First-principles data

compound & symmetry & system & theory & remark & result & experiment \\
\hline
AlAuY & P6̄2m, No. 189 & no spin & r2SCAN & - & modulus of rigidity 47 GPa; Young modulus 123 GPa & - \\
YFe4Ge2 & P42/mnm & - & r2SCAN & - & highest magnetic moment on any atom 2.70 Bohr magnetons; saturation magnetic polarisation J_s 1.09 T; Fermi-level spin polarization magnitude 31 %; energy change from FM to the most stable non-FM ordering 40 meV per magnetic atom & YFe4Ge2 (Pnnm): ordered moment = 0.63 μB (polycrystal, for Fe, 1.5 K, neutron powder diffraction) \\
Ac2NiPdO6 & R-3 & - & r²SCAN+rVV10 & - & theoretical energy band gap 1.00 eV & - \\
ScTlS₂ & P6₃/mmc, No. 194 & - & HSE06 with spin-orbit coupling & - & difference between the direct and fundamental band gaps (HSE06+SOC) 1.38 eV; HSE06 band gap reduction due to spin-orbit coupling 0.20 eV & - \\
half-Heusler YPdBi & F-43m & - & PBE & - & magnetization M 0.00 μ_B/atom & - \\
ZrY₂Ge₂ & P4/mbm, No. 127 & - & r2SCAN & - & volumetric mass density 6.00 g/cm³; atomization energy per atom 5.19 eV atom⁻¹; Fermi-level density of states 0.777 per eV per atom & - \\
perovskite ytterbium chromite & - & - & r²SCAN+U & - & ΔH_f -3.00 eV atom⁻¹ & - \\
YNpN2 & P4/nmm & - & r2SCAN & the magnetic order is undecided & magnetization M 0.89 μ_B/atom & - \\
KHf2S4 & P2/m & no spin & PBE & - & mean atomic volume 25.8 Å³ per atom & - \\
K4Na5Li3Bi4 & P-43m & - & PBE & - & volumetric mass density 4.00 g/cm³; formation energy ΔE_cp relative to the most competing phases 41 meV per atom; atomization energy per atom 1.89 eV atom⁻¹ & - \\
stannite ZnCu₂SiTe₄ & I4̄2m, No. 121 & - & r²SCAN+rVV10 & - & volumetric mass density 5.80 g/cm³; formation energy ΔE_cp relative to the most competing phases 9 meV per atom; atomization energy per atom 3.30 eV atom⁻¹ & density = 5.77 g/cm³ (stannite, 300 K, X-ray) \\
BiYO₂I₂ & P4mm, No. 99 & gap: HSE06, wavelength: 775, thickness: 500 & r²SCAN with independent particles and HSE06's gap & - & high-frequency dielectric constant ε_∞ in the independent-particle approximation 5.72 & - \\
MoLiCs₂Cl₆ & P3̄m1, No. 164 & - & r²SCAN+U+rVV10 & - & highest magnetic moment on any atom 2.13 Bohr magnetons; saturation magnetic polarisation J_s 0.00 T; energy change from FM to the most stable non-FM ordering -2.5 meV per magnetic atom & - \\
PuOF & P4/nmm & - & r2SCAN & - & mean atomic volume 15.0 Å³ per atom & - \\
Cu₂CdGeS₄ (copper cadmium germanium sulfide) & I4̄2m, No. 121 & - & PBE & - & volumetric mass density 4.49 g/cm³; atomization energy per atom 3.39 eV atom⁻¹ & Cu2CdGeS4 (wurtz-stannite, Pmn21): density = 4.595 g/cm³ (300 K, X-ray) \\
Tl₃SbS₃ & R3m, No. 160 & - & r²SCANh & - & ΔH_f -0.44 eV atom⁻¹ & - \\
Ag2GeTe3 & Imm2 & - & r²SCAN+rVV10 & - & volumetric mass density 6.03 g/cm³; formation energy ΔE_cp relative to the most competing phases 21 meV per atom; atomization energy per atom 3.03 eV atom⁻¹; Fermi-level density of states 0.17 per eV per atom & - \\
Gd₃KS₅ & C2/m, No. 12 & - & PBE & - & theoretical energy band gap 1.77 eV & - \\
Cs4SnO4 & C2/c & - & PBE & - & mean atomic volume 27.5 Å³ per atom & Cs4SnO4 (P21/c): volume = 25.88 Å³/atom (diffraction) \\
ZrScSiP & Pmmn, No. 59 & - & r2SCAN & - & ΔH_f -1.29 eV atom⁻¹ & - \\
zincblende strontium oxide & - & - & PBE & - & mean atomic volume 22.1 Å³ per atom & SrO (Fm-3m): volume = 14.99 Å³/atom (diffraction) \\
VCrFeO₇ & Cc, No. 9 & - & r²SCAN+U & - & ΔH_f -1.84 eV atom⁻¹ & - \\
CuHCl₂F & Pnma, No. 62 & - & r2SCAN & the magnetic order is undecided & magnetization M 0.20 μ_B/atom & - \\
TiBa₃O₅ & I4/mcm, No. 140 & - & PBE & - & mean atomic volume 18.0 Å³ per atom & - \\